DFT results

[HSE] zinc-blende MgTe, -1% strain applied along the [110] axis: calculated minimum direct band gap = 3.226 eV [experimental value: unstrained MgTe (F-43m): band gap = 3.6 eV]
[PET-OMat-S+D3(BJ) (machine-learned potential)] Cd2 Cl6 Mg1 in C2/m: average volume per atom = 24 Å³ per atom
[GGA-PBEsol] Ba2 Lu1 O6 P1 in Fm-3m: modulus of rigidity (Hill average) = 102.7 GPa, Hill-averaged Young's modulus = 256.4 GPa, elastic stiffness constant C11 = 294.6 GPa, elastic stiffness constant C12 = 107.7 GPa, elastic stiffness constant C44 = 109.3 GPa
[GGA-PBEsol] Ag1 Au1 Zn2 Zr2 in P-6m2, at p = 7.5 GPa: min. optical phonon freq. at Γ (imag. as negative) = 87.45 cm⁻¹
[GGA-PBEsol] Ag2 Ga1 In1 O4 in R-3m, superlattice with a 2 + 2 repeat: formation energy = -1.1 eV per atom
[HSE] Al1 Li1 O2 in I4₁/amd: calculated bandgap = 8.1 eV
[MACE-MPA-0 (machine-learned potential)] ScMn3Pb2 in P-3m1 (remark: not the ground state): K0 = 65 GPa
[HSE] Al3 As1 In1 Sb3 in Cm: average volume per atom = 29 Å³ per atom